Calculated properties

At the TM level, NaSc2BiO6 in R3 shows a calculated band gap of 1.78 eV. According to GGA-PBEsol, Mg2ZnO3 in P4_2/mmc (remark: without LO-TO splitting) has a top optical phonon of 690 cm⁻¹. At the HSE06 hybrid DFT level, zircon scandium vanadate (at 4 GPa) (remark: without LO-TO splitting) shows a top optical phonon of 984 cm⁻¹. Experimentally, ScVO4 (I41/amd) at ambient pressure has a highest zone-centre phonon of 914.2 cm⁻¹ (powder, Raman). According to HISS, ScLaPt2Al2 in P-3m1 (at 12 GPa) has a lowest optical phonon at the zone centre (negative if imaginary) of 85.89 cm⁻¹.